| Crystal | Space group | Case | Theory | Average volume per atom [Å³ per atom] | measured |
|---|---|---|---|---|---|
| Ti₂Al | Immm | - | DFT (r2SCAN) | 16.5 | - |
| PbNb₂GaSb₂ | P-4m2 | - | DFT (LDA) | 20.1 | - |
| CuGa₃As₂Te₂ | P-4m2 | - | DFT (LDA) | 24.0 | - |
| Sr₂MnO₃ | Immm | - | HSEsol | 14.2 | - |
| hcp Ti | - | uniaxial [0001] strain of -2% | DFT-PBEsol | 16.6 | unstrained Ti (P63/mmc): volume 17.64 Å³/atom (diffraction) |
| HgBi₂ | P-3m1 | - | DFT-PBEsol | 30.5 | - |
| InSiCN | P3m1 | - | DFT (r2SCAN) | 12.6 | - |
| YNiSiN | P4/nmm | - | DFT (LDA) | 13.0 | - |
| Fr2RbH3 | I4/mmm | - | DFT (r2SCAN) | 32.1 | - |
| Cu2CdSiSe4 | Pmn21 | +1% uniaxial strain along [010] | DFT (r2SCAN) | 22.5 | - |
| Sr3Ca3CoCu2Al3 | Cm | at 1 GPa | PET-OMat-S (machine-learned potential) | 29.5 | - |
| zinc-blende CuBr | - | - | MACE-MPA-0+D3(BJ) (machine-learned potential) | 22.4 | volume 23.09 Å³/atom (diffraction) |